Crystal & Symmetry & Case & Functional & Remark & Result & measured \\
\hline
orthorhombic Ag2SnTiS4 (silver tin titanium sulfide) & Pmn21 & - & TASK & - & computed maximum gap around the Fermi energy 1.632 eV; computed ε(lowest unoccupied) − ε(highest occupied) 1.632 eV & - \\
trigonal Ba2SnTe3 (barium tin telluride) & P-3m1 & - & HSE06 & - & computed maximum gap around the Fermi energy 1.912 eV; computed ε(lowest unoccupied) − ε(highest occupied) 1.912 eV & - \\
orthorhombic SrSnO3 (strontium tin oxide) & C2221 & - & LDA & - & computed maximum gap around the Fermi energy 2.105 eV; computed ε(lowest unoccupied) − ε(highest occupied) 2.105 eV & SrSnO3 (Pnma): band gap = 4.16 eV \\
Ga3Al5As8 & Pm & neutral As vacancy (site 3 of 8), 32-atom cell & HSE06 & - & computed maximum gap around the Fermi energy 0.915 eV; computed ε(lowest unoccupied) − ε(highest occupied) 0.000 eV & - \\
monoclinic K2TiS3 (potassium titanium sulfide) & C2/c & neutral S monovacancy (3-fold site), 24-atom host supercell & HSE06 & - & computed maximum gap around the Fermi energy 2.059 eV; computed ε(lowest unoccupied) − ε(highest occupied) 0.742 eV & - \\
OII-HfO2 & - & Re incorporated on the Hf sublattice, on 1 of 8 sublattice sites & r2SCAN & - & computed maximum gap around the Fermi energy 1.457 eV; computed ε(lowest unoccupied) − ε(highest occupied) 1.457 eV & undoped HfO2 (phase not stated): band gap = 5.68 eV \\
orthorhombic Cd1 Cu2 Se2 Si1 Te2 & Fmm2 & Ag incorporated on the Cu sublattice, x_Ag = 6.25% & HSE06 & - & computed maximum gap around the Fermi energy 1.173 eV; computed ε(lowest unoccupied) − ε(highest occupied) 1.173 eV & - \\
Rb2RhF6 & P-3m1 & Sr substituting for Rb, 1 in 6 & HSE06 & - & computed maximum gap around the Fermi energy 2.833 eV; computed ε(lowest unoccupied) − ε(highest occupied) 0.000 eV; net spin magnetization integrated over the cell 2 Bohr magnetons; largest on-site spin moment 0.520 Bohr magnetons & - \\
orthorhombic ordered Ba0.75Ca0.25Se & Cmmm & Sb incorporated on the Se sublattice (next to 5 Ba and 1 Ca), on 1 of 16 sublattice sites & PBEsol0 & doubtful & computed maximum gap around the Fermi energy 1.252 eV & - \\
Ga5AlAs2Sb4 & Pmm2 & - & DD-PBE0 & - & computed maximum gap around the Fermi energy 0.511 eV; computed ε(lowest unoccupied) − ε(highest occupied) 0.511 eV & - \\
trigonal Ag2 Se1 Sr1 Te1 & P3m1 & neutral Sr monovacancy, 30-atom host supercell & MGGAC & - & computed maximum gap around the Fermi energy 1.344 eV; computed ε(lowest unoccupied) − ε(highest occupied) 0.000 eV & - \\
tetragonal Sc2VO5 (scandium vanadium oxide) & I-4 & Nb incorporated on the vanadium sublattice (4-fold site), on 1 of 5 sublattice sites & HSE06 & doubtful & computed maximum gap around the Fermi energy 1.841 eV & - \\
orthorhombic F1 Ga1 S1 & Pnnm & - & TASK & - & computed maximum gap around the Fermi energy 4.827 eV; computed ε(lowest unoccupied) − ε(highest occupied) 4.827 eV & - \\
paratellurite (TeO2) & - & Pd incorporated on the Te sublattice, on 1 of 8 sublattice sites & HSE06 & - & computed maximum gap around the Fermi energy 1.685 eV; computed ε(lowest unoccupied) − ε(highest occupied) 1.655 eV & undoped TeO2 (P41212): optical gap = 3.5 eV \\
orthorhombic O2 Se1 & Pmc21 & Bi incorporated on the Se sublattice (site 2 of 2), on 1 of 8 sublattice sites & r²SCAN+D3(BJ) & - & computed maximum gap around the Fermi energy 2.333 eV; computed ε(lowest unoccupied) − ε(highest occupied) 0.992 eV & - \\
trigonal Cd7 Hg1 Se7 Te1 & P3m1 & Li incorporated on the Cd sublattice (site 1 of 7), on 1 of 21 sublattice sites & HSE06 & - & computed maximum gap around the Fermi energy 1.051 eV; computed ε(lowest unoccupied) − ε(highest occupied) 0.000 eV & - \\
triclinic Y6RuI10 (yttrium ruthenium iodide) & P-1 & - & HSE06 & - & computed maximum gap around the Fermi energy 1.638 eV; computed ε(lowest unoccupied) − ε(highest occupied) 0.746 eV & - \\
LiBaOH & P4/nmm & - & AK13 & - & computed maximum gap around the Fermi energy 4.135 eV; computed ε(lowest unoccupied) − ε(highest occupied) 4.135 eV & - \\
tetragonal Ga2 S1 Si1 & I-42d & Sb incorporated on the Si sublattice, x_Sb = 6.25% & r2SCAN & - & computed maximum gap around the Fermi energy 1.658 eV; computed ε(lowest unoccupied) − ε(highest occupied) 0.000 eV & - \\
teepleite (Na2H4BO4Cl) & - & Te incorporated on the Cl sublattice, on 1 of 4 sublattice sites & r²SCAN-L & - & computed maximum gap around the Fermi energy 4.000 eV; computed ε(lowest unoccupied) − ε(highest occupied) 0.000 eV & - \\
In7GaGeP7 & P1 & close pair & r2SCAN & - & computed maximum gap around the Fermi energy 0.212 eV; computed ε(lowest unoccupied) − ε(highest occupied) 0.000 eV & - \\
Zr2Sn3S5Se5 & P1 & - & HSE06+D3(BJ) & - & computed maximum gap around the Fermi energy 0.676 eV; computed ε(lowest unoccupied) − ε(highest occupied) 0.676 eV & - \\
B3N2P & C222 & S substituting for N (site 3 of 3), 1 in 8 & HSE06 & - & computed maximum gap around the Fermi energy 1.800 eV; computed ε(lowest unoccupied) − ε(highest occupied) 0.000 eV & - \\
monoclinic ZrS3 (zirconium sulfide) & P21/m & Pb incorporated on the Zr sublattice, on 1 of 8 sublattice sites & HSE06+D3(BJ) & doubtful & computed maximum gap around the Fermi energy 0.853 eV & undoped ZrS3 (monoclinic, P21/m): optical gap = 2.17 eV (single crystal, optical transmission) \\
thenardite-type Cd2SiO4 & - & - & B1WC & - & computed maximum gap around the Fermi energy 2.975 eV; computed ε(lowest unoccupied) − ε(highest occupied) 2.975 eV & - \\
rhombohedral ScZn3GaO6 (scandium zinc gallium oxide) & R3m & - & r2SCAN & - & computed maximum gap around the Fermi energy 2.141 eV; computed ε(lowest unoccupied) − ε(highest occupied) 2.141 eV & - \\
CuSiO3 & Pmma & Cd substituting for Cu, 1 in 8 & DD-r²SCANH & not the ground state & computed maximum gap around the Fermi energy 5.518 eV; computed ε(lowest unoccupied) − ε(highest occupied) 5.518 eV; net spin magnetization integrated over the cell 6.998 Bohr magnetons; largest on-site spin moment 0.786 Bohr magnetons & undoped CuSiO3 (dehydrated dioptase, R-3): band gap = 3.52 eV (powder, 300 K, UV-VIS reflectance) \\
Ge13Si3 & R3m & Bi substituting for Ge (site 9 of 13), 1 in 39 & GFN1-xTB (tight binding) & - & computed maximum gap around the Fermi energy 0.239 eV; computed ε(lowest unoccupied) − ε(highest occupied) 0.000 eV & - \\
triclinic MnTiVSe4 (manganese titanium vanadium selenide) & P1 & Hf incorporated on the Ti sublattice, on 1 of 4 sublattice sites & HSE06 & - & computed maximum gap around the Fermi energy 0.996 eV; computed ε(lowest unoccupied) − ε(highest occupied) 0.996 eV; net spin magnetization integrated over the cell 0.000 Bohr magnetons; largest on-site spin moment 4.522 Bohr magnetons & - \\
NaMg2InSe4 & I-42m & - & HSE06 & - & computed maximum gap around the Fermi energy 2.969 eV; computed ε(lowest unoccupied) − ε(highest occupied) 2.969 eV & - \\
triclinic Al15 Ga6 P19 Si2 & P1 & distant dopant pair & PBEsol & doubtful: the cells may be in different spin or electronic states, so their differences needn't come from the stated change & computed maximum gap around the Fermi energy 0.963 eV & - \\
triclinic Cd1 Pb2 S2 Se1 & P1 & P incorporated on the Se sublattice, on 1 of 5 sublattice sites & MS0 & - & computed maximum gap around the Fermi energy 0.520 eV; computed ε(lowest unoccupied) − ε(highest occupied) 0.000 eV & - \\